FeF3 in Pm-3m, spins up-down-up-down
functional: r²SCAN
largest spin moment on one atom: 4.051 μB
energy relative to the parallel start: -81.25 meV per Fe atom
experimental value: FeF3 (Fd-3m): ordered moment = 3.32 μB (for Fe, by neutron scattering)

CdI2-type Br$_2$Fe, ↑↑↓
functional: rVV10+SOC
largest spin moment on one atom: 3.418 μB
largest orbital moment on one atom, in size: 0.180 μB
experimental value: Br2Fe (CdI2 type, P-3m1): ordered moment = 4.4 μB (for Fe, extrapolated to 0 K)

orthorhombic Bi$_2$FeO$_6$ in Pnnm, pressure: 10 GPa
functional: HSE06
largest spin moment on one atom: 1.061 μB

hexagonal H$_3$Pu in P6$_3$/mmc
functional: PBEsol
remark: doubtful
largest spin moment on one atom: 3.946 μB

tetragonal H$_6$KMnNa in I$\bar{4}$m2
functional: rMGGAC
largest spin moment on one atom: 3.135 μB

VSe in P63/mmc
functional: HSE06
remark: not the ground state
largest spin moment on one atom: 2.733 μB

Ru2Ir9Co in P4/mmm
functional: MS1
remark: doubtful
largest spin moment on one atom: 1.774 μB

VSnPtSe6 in Cm, spins alternating (110) planes
functional: HSE06+D3(BJ)
largest spin moment on one atom: 1.835 μB